Simulation summary

When the (101̄1) trigonal CaZn₂P₂ surface [P3̄m1] (9.2 Å thick) is calculated with r²SCAN, the ionization potential (IP) is 5.06 eV. As measured, CaZn2P2 (P-3m1) has an ionisation energy of 5 eV (powder, photoelectron yield spectroscopy).
When a 2D form of rhombohedral GeSbTe₃ [R3m] (2-layer slab) is calculated with r2SCAN+rVV10, the average nearest-neighbour interatomic distance is 2.918 angstrom, the thickness between the outermost atoms is 17.84 angstrom and the mean layer spacing is 10.53 angstrom.